AgSbTi2O6 [R3], -2.25% biaxial strain in the (0001) plane by PBEsol => directional harmonic mean hole mass ⟨1/m_h*⟩⁻¹ 1.427 m0
FeS [Pnma] by PBE => calculated band-gap energy 0.00 eV; vs experimental value: FeS (P-62c): band gap = 0.1 eV (p-type)
SnSi5C6 [P3m1] by HSE06@PBE => calculated minimum vertical band gap 3.374 eV
CsNiCl3-type CsCdBr3, -0.5% uniaxial strain along [0001] by PET-OMAD-S (machine-learned potential) => energy relative to the unstrained structure 0.081 meV/atom, longitudinal stress in uniaxial tension (+) or compression (−) -0.147 GPa
FeVO4 [Cmcm], +1.5% shear strain between [001] and [010] by AM05+U (remark: not the ground state) => largest atomic spin magnetic moment 4.274 μ_B; vs experimental value: unstrained FeVO4 (P-1): ordered moment = 4.51 μB (for Fe, the largest of three sites, along the ellipse's major axis, at 2 K, by neutron diffraction)
Sb2Se3 [Pnma], -2% biaxial strain in the (100) plane by LDA => atomic volume 25.8 A^3/atom; vs experimental value: unstrained Sb2Se3 (Pnma): volume = 27.09 Å³/atom (diffraction)
ordered Mo0.5W0.5N [P-6m2], +1% biaxial strain in the (0001) plane by PBEsol => atomic volume 10.2 A^3/atom
SnGe3Se4 [P-1] by PBE => CBM effective mass 0.20 m0
ordered Cd0.5Hg0.5I2 [P-4m2], -0.75% biaxial strain in the (001) plane by r2SCAN+rVV10 => calculated band-gap energy 1.82 eV
TaWCu6 [P4/mmm] by r2SCAN => atomic volume 13.3 A^3/atom
Al3PAsSb [P3m1] by PBE => elastic stiffness constant C13 32.12 GPa, elastic stiffness constant C33 130.6 GPa, elastic stiffness constant C44 32.28 GPa, ν (Hill average) 0.256, hardness (Vickers, empirical estimate) 5.575 GPa, isotropic aggregate V_P 5.703 km/s
NaAg2NbTe4 [I-42m] by PBE (remark: doubtful: it includes the strain energy of another functional's geometry) => E_form -0.26 eV per atom
ordered PbS0.5Se0.5 [P4/mmm] by PET-OMAD-S (machine-learned potential) => Hill-averaged shear modulus G_H 23.63 GPa, Hill-averaged Young's modulus 61.26 GPa, elastic stiffness constant C11 81.34 GPa, elastic stiffness constant C12 58.72 GPa, elastic stiffness constant C13 10.22 GPa, elastic stiffness constant C33 129.8 GPa
Re2SeTe3 [P3m1] by rev-vdW-DF2 => density of states within about 0.2 eV of the Fermi energy 0.976 states/eV per atom, spin polarization near E_F 8.17 %, largest atomic spin magnetic moment 0.386 μ_B
4H diamond (C) [P63/mmc] by non-SCC DFTB (tight binding) => calculated band-gap energy 7.63 eV; vs experimental value: C (diamond, Fd-3m): band gap = 5.3 eV (0 K)
Cd3SeTe2 [C222] by PBE => density of states within about 0.2 eV of the Fermi energy 0.010 states/eV per atom
ScCu2 [I4/mmm] by r2SCAN (remark: without LO-TO splitting) => highest phonon wavenumber at q = 0 (without LO–TO splitting) 263 cm⁻¹
ScPb2BiS6 [Fm-3m] by PET-OMAD-S (machine-learned potential) => atomic volume 24.9 A^3/atom
La2ScYO6 [P4/mmm] by LDA => D_calc 6.079 g/cm³, average nearest-neighbor distance ⟨d_NN⟩ 2.188 Å, lattice parameter along the a axis 4.116 Å, c 8.184 Å, average Y-site bond length (6 nearest neighbors) 2.082 Å
MoS2, sheet, +2.4% biaxial strain in its plane by r2SCAN => directional harmonic mean hole mass ⟨1/m_h*⟩⁻¹ 1.670 m0, energy relative to the unstrained structure 17.23 meV/atom, average in-plane stress σ_2D (+ tensile, − compressive) 3.887 N/m
MgSn5O6 [Cm] by PBE+D3(BJ) => atomic volume 17.2 A^3/atom
cubic perovskite CaNbO3 [Pm-3m] by r2SCAN => ν (Hill average) 0.340, isotropic aggregate V_P 7.802 km/s, polycrystalline transverse sound velocity 3.846 km/s, θ_D from the mean sound velocity 550.1 K
ZrLi [Pm-3m] by PBEsol => density of states within about 0.2 eV of the Fermi energy 1.017 states/eV per atom, avg. Fermi velocity v_F 3.299 10⁵ m/s, Hill-averaged shear modulus G_H 23.35 GPa, Hill-averaged Young's modulus 62.11 GPa, elastic stiffness constant C11 71.07 GPa, elastic stiffness constant C12 55.86 GPa
rock-salt CaS [Fm-3m] by optB88-vdW => directional harmonic mean hole mass ⟨1/m_h*⟩⁻¹ 0.502 m0